Simulation summary

PBEsol predicts that GaAl5P6 in Pm has a density of 2.647 g/cm³, a mean distance to the nearest neighbour of 2.365 Å, a lattice constant a of 6.692 Å, a lattice constant b of 3.868 Å, a lattice constant c of 9.465 Å and a β of the conventional cell of 90.04 °.
PBEsol predicts that antiperovskite Sc3InN (-4.5% equibiaxial strain in (001)) has a density of 5.447 g/cm³, a mean distance to the nearest neighbour of 2.314 Å, a shortest distance from In to its first shell of neighbours of 2.982 Å, a longest distance from In to its first shell of neighbours of 3.091 Å and a strain normal to the (001) plane of 2.331 %.
PBE predicts that trigonal AgNiSn2 in P-3m1, no. 164 has a density of 8.202 g/cm³, a mean distance to the nearest neighbour of 2.666 Å, a lattice constant a of 4.149 Å, a lattice constant c of 5.485 Å and a mean distance from the Ni site to its 8 nearest neighbours of 2.666 Å.
PBE predicts that SrPt2 in Fd-3m has a density of 12.97 g/cm³, a mean distance to the nearest neighbour of 2.947 Å, a lattice constant a of 7.881 Å and a mean distance from the Pt site to its 6 nearest neighbours of 2.786 Å. When it is measured, the density is 13.65 g/cm³ (Cu2Mg type (C15)) and a = 7.777 Å (C15 Cu2Mg type).
PBEsol gives hexagonal TaCo3 in P63/mmc, no. 194 (P = 5 GPa) a density of 13.11 g/cm³, a mean distance to the nearest neighbour of 2.435 Å and a shortest distance from Co to another atom of 2.402 Å. Measurements on TaCo3 (α, Cu3Au type, Pm-3m) at ambient pressure find a density of 12.25 g/cm³ (X-ray density, metastable phase, X-ray diffraction).
PBEsol gives BiGaN2 in P4/mmm a density of 9.387 g/cm³, a mean distance to the nearest neighbour of 2.369 Å, a lattice constant a of 3.384 Å, a lattice constant c of 4.738 Å and a mean distance from the Bi site to its 6 nearest neighbours of 2.385 Å.
PBEsol predicts that cubic TbYNi4 in F-43m, no. 216 (+1% equibiaxial strain in (001)) has a density of 9.070 g/cm³, a mean distance to the nearest neighbour of 2.625 Å, a shortest distance from Tb to its first shell of neighbours of 2.900 Å, a longest distance from Tb to its first shell of neighbours of 3.062 Å and a strain normal to the (001) plane of -1.133 %.
PBEsol gives orthorhombic VIrSi2 in Pmc21, no. 26 a density of 9.407 g/cm³, a mean distance to the nearest neighbour of 2.344 Å, a lattice constant a of 3.903 Å, a lattice constant b of 4.539 Å, a lattice constant c of 5.965 Å and a mean distance from the V site to its 7 nearest neighbours of 2.518 Å.
PBE predicts that HfW in Cmmm has a density of 16.28 g/cm³, a mean distance to the nearest neighbour of 2.870 Å, a lattice constant a of 3.330 Å, a lattice constant b of 4.746 Å, a lattice constant c of 4.675 Å and a mean distance from the Hf site to its 8 nearest neighbours of 2.885 Å.
PBE+D3(BJ) gives trigonal VWSSe3 in P3m1, no. 156 a density of 7.378 g/cm³, a mean distance to the nearest neighbour of 2.463 Å, a lattice constant a of 3.247 Å, a lattice constant c of 12.42 Å and a mean distance from the V site to its 6 nearest neighbours of 2.469 Å.
PBE gives tetragonal YPbPSe in P4/mmm, no. 123 a density of 6.457 g/cm³, a mean distance to the nearest neighbour of 2.959 Å, a lattice constant a of 4.185 Å, a lattice constant c of 5.962 Å and a mean distance from the Se site to its 6 nearest neighbours of 2.966 Å.
PBE+D3(BJ) predicts that rhombohedral AgAlOSe in R3m, no. 160 has a density of 5.685 g/cm³, a mean distance to the nearest neighbour of 2.318 Å, a lattice constant a of 2.950 Å, a lattice constant c of 26.73 Å and a mean distance from the Ag site to its 3 nearest neighbours of 2.950 Å.
PBEsol predicts that trigonal BeZnSeTe in P3m1, no. 156 has a density of 5.215 g/cm³, a mean distance to the nearest neighbour of 2.398 Å, a lattice constant a of 3.960 Å, a lattice constant c of 6.588 Å and a mean distance from the Be site to its 4 nearest neighbours of 2.384 Å.
PBEsol gives tetragonal PbBaZr2O6 in P4/mmm, no. 123 a density of 7.168 g/cm³, a mean distance to the nearest neighbour of 2.249 Å, a lattice constant a of 4.164 Å, a lattice constant c of 8.323 Å and a mean distance from the Ba site to its 12 nearest neighbours of 2.948 Å.
r2SCAN predicts that K2MnS2 in Ibam (remark: not the ground state) has a density of 2.400 g/cm³, a mean distance to the nearest neighbour of 2.732 Å, a lattice constant a of 6.872 Å, a lattice constant b of 12.66 Å, a lattice constant c of 6.272 Å and a mean distance from the K site to its 10 nearest neighbours of 3.455 Å. Measurements on K2MnS2 (Ibam) find a = 6.932, b = 12.636, c = 6.179 Å (diffraction, on the paper's own axes).
PBEsol predicts that zincblende gallium antimonide has a density of 5.572 g/cm³, a mean distance to the nearest neighbour of 2.646 Å, a lattice constant a of 6.111 Å and a mean distance from the Ga site to its 4 nearest neighbours of 2.646 Å. Experiment gives GaSb (F-43m) a density of 5.619 g/cm³ (sphalerite) and a = 6.096 Å (300 K).